DFT results

GGA-PBEsol gives PdAgZnIn (No. 216) a C44 of 49.86 GPa and a Poisson's ratio (Hill) of 0.421.

r²SCAN gives Va_{O}^0 in Ba2SrMgO (No. 123) (30-atom cell) a DOS within ~0.4 eV of E_F of 0.819 states/eV per atom.

HSE predicts that Br substituting for Cl in a sheet of LiO2Cl (1 in 8) has a ΔE_sub of 0.27 eV.

LDA predicts that a (11-20)-oriented surface of PdS (No. 194) (5.4 Å film) has a work function of 5.39 eV.

OFR2 gives Zr_{Ti} (14-fold site) in Ti3Mo2Ni (No. 123) (16.7% Zr) a DOS within ~0.4 eV of E_F of 1.110 states/eV per atom.

r²SCAN gives Ga_{Ge} (site 3 of 3) in Co7NiSiGe3 (No. 6) (1 in 6) (remark: doubtful: it includes the strain energy of another functional's geometry) a ΔE_sub of 0.04 eV.

GGA-PBEsol predicts that IrIn (C2/m) has a cell volume per atom of 18.0 Å^3/atom.

r2SCAN+SOC gives Ba2Pt4InSn (No. 164) a cell volume per atom of 26.0 Å^3/atom.

PET-OMat-S (machine-learned potential) predicts that V2RhGa (No. 139) has a lowest q = 0 optical phonon frequency ν_opt (minus sign if imaginary) of 141.5 cm⁻¹.

r²SCAN predicts that Sb_{Mg} in MgCN2 (No. 194) (1 in 18) has a total magnetic moment per cell of 1 μB and a largest atomic spin magnetic moment of 0.312 μB.

GGA-PBEsol gives the (11-20) surface of VCoSi (P63mc) (3.9 Å film) a DOS within ~0.2 eV of E_F of 1.049 states/eV per atom.

LDA predicts that a (100)-oriented surface of Sr2Sb (No. 139) (9.9 Å film) has a theoretical band-gap energy of 0.00 eV.

LDA predicts that VPd3Cu2 (No. 123) has a DOS within ~0.2 eV of E_F of 0.811 states/eV per atom.

r2SCAN+SOC predicts that Bi_{Sn} (site 1 of 3) in Ba2MgAg3Sn4 (No. 21) (1 in 12) has a DOS within ~0.4 eV of E_F of 0.403 states/eV per atom.

r2SCAN+SOC gives ZrRh5Al4 (No. 123) a theoretical band-gap energy of 0.00 eV.

optB88-vdW gives Au4Ag3CdIn (Cm) a DOS within ~0.4 eV of E_F of 0.304 states/eV per atom.

r2SCAN+SOC predicts that Sr2ZrMnO6 (No. 225) (remark: not the ground state) has a largest atomic spin magnetic moment of 2.752 μB and a maximum absolute m_orb over all atomic sites of 0.018 μB.

HSE predicts that Si_{Sn} in Mg2SnGeN4 (No. 31) (1 in 4) has a ΔE_sub of -2.83 eV.

GGA-PBEsol gives Va_{Ni}^0 (site 1 of 3) in Y2Ni4Ge3Si (No. 115) (30-atom cell, from the pure elements) a formation energy E_f of 1.33 eV.

r²SCAN gives a (010)-oriented surface of BaSr5O6 (No. 12) (16.5 Å film) a theoretical band-gap energy of 2.12 eV.

HISS predicts that a freestanding sheet of ScOCl (No. 59) (2 layers) has a VBM depth below vacuum of 9.93 eV.

r²SCAN predicts that W_{Nb} in LiNbCl6 (No. 148) (1 in 4) has a lattice constant a of 6.217 Å, a lattice constant c of 16.93 Å, an average distance from the impurity site to the 6 nearest atoms of 2.333 Å and a ΔV_atom/V_atom of -0.696 %.

HSE predicts that Bi_{P} (site 2 of 2) in Nb2AsP (No. 5) (1 in 9) (remark: doubtful: it includes the strain energy of another functional's geometry) has a ΔE_sub of 3.66 eV.

HISS gives HgZnSeTe (No. 156) a theoretical band-gap energy of 0.42 eV.

GGA-PBEsol predicts that a (11-20)-oriented surface of BaAlSnH (No. 156) (4.6 Å film) has an electron affinity of 3.37 eV.

LDA predicts that a (11-20)-oriented surface of RbMnVCl6 (No. 149) (9.5 Å film) has a net magnetization of 0.78 μ_B/atom.

LDA gives Va_{Ta}^0 (next to 4 S and 2 Se) in Ta3MoS6Se2 (No. 44) (24-atom cell) a DOS within ~0.4 eV of E_F of 0.624 states/eV per atom.

GGA-PBEsol gives Gadox (Gd2O2S) a cell volume per atom of 16.6 Å^3/atom. Experimentally, it has a volume of 17.12 Å³/atom (diffraction).

r²SCAN predicts that W_{Ti} in ScTiIrCo (No. 216) (1 in 8) has a DOS within ~0.4 eV of E_F of 0.437 states/eV per atom, a spin polarisation of the electronic states near the Fermi level of 57.57 %, a total magnetic moment per cell of 9.812 μB and a largest atomic spin magnetic moment of 1.575 μB.

GGA-PBEsol predicts that Sr4CaBi2O2 (No. 123) has a polycrystalline shear wave velocity of 2.229 km s⁻¹ and a Debye temperature from elastic constants of 244.4 K.

BEEF-vdW predicts that a (110)-oriented surface of In4HgTe3 (No. 13) (11.1 Å film) (remark: doubtful: it includes the strain energy of another functional's geometry) has a surface energy σ of 0.26 J/m^2.

GGA-PBEsol predicts that a (001)-oriented surface of InAl8 (No. 139) (8.0 Å film) has a work function of 4.27 eV.